Simulation summary

Formula; Space group; Functional; Result; measured
SrZnCl4; I41/a; r²SCAN; formation energy -2.1 eV per atom; -
NaNiF4; Cmc21; r2SCAN+U; volume 12 Å³ per atom; -
K2HgCrF6; Fm-3m; r2SCAN+U; volume 17 Å³ per atom; -
CuSi2P3; Cmc21; r²SCAN; net magnetic moment 0.0 μB per atom; -
HfAuGa; P-6m2; r²SCAN; "shear modulus 68 GPa; Young's modulus 177 GPa"; -
NaLiSiF6; P312; HSE06; net magnetic moment 0.0 μB per atom; -
CuMnVO4; Cmcm; PBEsol+DMFT at 600 K, paramagnetic; "largest instantaneous local moment along one axis by DMFT 4.82 μB; paramagnet's largest lasting local moment along one axis by DMFT 4.8 μB; gap of the paramagnet by DMFT 1.1 eV"; -
MgIn2S4; P-3m1; r2SCAN+rVV10; volume 24 Å³ per atom; MgIn2S4 (Fd-3m): volume 21.80 Å³/atom (diffraction)